First-principles data

Calculations on orthorhombic InGaNBi in Pmn21 with optPBE-vdW yield a near-Fermi-level density of states (DOS, window half-width ≈ 0.2 eV) of 0.275 states/eV per atom.
With BEEF-vdW, we obtain for BN in Fmm2 (+1.8% shear strain between [001] and [010]) (remark: doubtful: it relaxed to a cell whose proportions differ from the given one's by over 8%; without LO-TO splitting) an ω_max(Γ) of 1334 cm-1. In the lab, unstrained BN (hexagonal layered (h-BN), P63/mmc) shows a highest zone-centre phonon of 1365 cm⁻¹ (powder, Raman spectroscopy).
Calculations on Na2YBiO4 in P2/m with r2SCAN (remark: without LO-TO splitting) yield an ω_max(Γ) of 480 cm-1.
With DD-r²SCANH, we obtain for Bi2S2BrI in Pmm2 a theoretical energy band gap of 2.26 eV.
With WC, we obtain for monoclinic AlInBP3 in Cm a conduction-band effective mass of 0.34 m0.
With vdW-DF3-opt1, we obtain for trigonal SnTiZrS6 in P3m1 a directional harmonic mean hole mass ⟨1/m_h*⟩⁻¹ of 0.847 m0.
Calculations on fluorite-type PtAl2 in Fm-3m (+2.4% uniaxial strain along [111], other dimensions held) with SevenNet-l3i5 (machine-learned potential) (remark: without LO-TO splitting) yield an ω_max(Γ) of 225 cm-1.
Calculations on Cs2Ga2BiAsO in Cm with PBEsol yield a conduction-band effective mass of 0.22 m0.
Calculations on rhombohedral ordered GeS1.75Te0.25 in R3m with M11-L yield a near-Fermi-level density of states (DOS, window half-width ≈ 0.4 eV) of 0.300 states/eV per atom.
With PBEsol, we obtain for tetragonal Ti5Rh4Ru in P4/mmm a near-Fermi-level density of states (DOS, window half-width ≈ 0.2 eV) of 1.173 states/eV per atom.
Calculations on monoclinic bismuth orthoniobate (BiNbO4) in C2 (cell parameters taken from BiVO4) with vdW-DF2 yield a median ħω of optical transitions of 7.045 eV.
With MACE-MPA-0 (machine-learned potential), we obtain for tetragonal TiSc2Mg in P4/mmm (remark: doubtful: it relaxed to a cell whose proportions differ from the given one's by over 8%; without LO-TO splitting) an ω_max(Γ) of 217 cm-1.
Calculations on trigonal ordered TlGaS1.5Te0.5 in P3m1 with LDA yield an average volume per atom of 25.4 A^3/atom.
With r2SCAN, we obtain for trigonal Ga3InN3As in P3m1 a mass per unit volume of 6.129 g/cm^3, a ⟨d_NN⟩ of 2.042 Å, an a-axis length of 3.456 Å, a lattice parameter c of 11.54 Å and an average distance from the Ga site to its first coordination shell of 2.034 Å.
With BLYP, we obtain for orthorhombic Pt5Mg in Cmmm (-0.75% strain applied along the [100] axis) a near-Fermi-level density of states (DOS, window half-width ≈ 0.2 eV) of 0.832 states/eV per atom.
Calculations on monoclinic Sr2AgBr5 in C2/c with PBEsol yield a formation energy per atom of -1.82 eV/atom.
Calculations on InGa5B2As8 in R3m with MACE-MPA-0 (machine-learned potential) yield a formation energy per atom of -0.07 eV/atom.
With HSE06, we obtain for reidite (zirconium orthosilicate) in I41/a ((001) plane strained biaxially by +2.4%, remaining dimensions unchanged) a lowest optical phonon frequency at Γ (imaginary shown as negative) of 184.4 cm-1.
With r2SCAN, we obtain for monoclinic ordered Zn0.5Hg0.5Se0.5Te0.5 in Cm a modulus of rigidity (Hill average) of 17.49 GPa, a modulus of elasticity (Hill average) of 46.82 GPa, a maximum zone-centre phonon frequency ω_max of the modelled cell of 213.5 cm-1, a Voigt-Reuss-Hill Poisson ratio ν_VRH of 0.339, a polycrystalline longitudinal elastic wave velocity v_l of 3.252 km s⁻¹ and a shear sound speed (polycrystalline) of 1.606 km s⁻¹.
With PET-MAD-S 1.6 (machine-learned potential), we obtain for orthorhombic GaZn2Rh6Hf3 in Immm a formation energy per atom of -0.90 eV/atom.
Calculations on rhombohedral Ga5PBi3Sb in R3m with PET-OMAD-S (machine-learned potential) yield a formation energy per atom of 0.00 eV/atom.
Calculations on triclinic PtV5 in P-1 with HSE06 yield a near-Fermi-level density of states (DOS, window half-width ≈ 0.4 eV) of 0.536 states/eV per atom.
Calculations on rhombohedral ZnCuIrCa in R3m with HSE06 yield an average volume per atom of 19.7 A^3/atom.
With RS-DDH, we obtain for monoclinic Pb5SrTe6 in C2/m (under an applied pressure of 1.5 GPa) a theoretical smallest direct gap of 1.332 eV.
Calculations on tetragonal Ru2LaGeP in I4mm (biaxial ε_∥ = -1%, (001) plane) with mBEEF yield a near-Fermi-level density of states (DOS, window half-width ≈ 0.2 eV) of 0.430 states/eV per atom, a ΔE vs. the undeformed cell of 3.701 meV/atom and an average of the two in-plane principal stresses (tension taken as positive) of -3.244 GPa.
With MACE-MPA-0 (machine-learned potential), we obtain for orthorhombic barium silicide (biaxial ε_∥ = +0.8%, (010) plane) a ΔE vs. the undeformed cell of 0.750 meV/atom and an average of the two in-plane principal stresses (tension taken as positive) of 0.506 GPa.
Calculations on BaInBi in P3m1 with rSCAN yield a conduction-band effective mass of 0.18 m0.
Calculations on SnGe5S2Te4 in Cm with PBEsol yield a shear sound speed (polycrystalline) of 2.191 km s⁻¹ and a Debye temperature Θ_D from the average sound velocity of 247.7 K.
With HISS, we obtain for tetragonal In3ZnBa in I-4m2 (remark: without LO-TO splitting) an ω_max(Γ) of 158 cm-1.
With optB88-vdW, we obtain for rhombohedral GeSnC3 in R-3m an average volume per atom of 13.1 A^3/atom.
With r2SCAN, we obtain for LiCu3 in Pm-3m (remark: without LO-TO splitting) an ω_max(Γ) of 430 cm-1.
Calculations on HfTi2Ru3Al6 in Imm2 with PET-MAD-S 1.6 (machine-learned potential) yield a formation energy per atom of -0.60 eV/atom.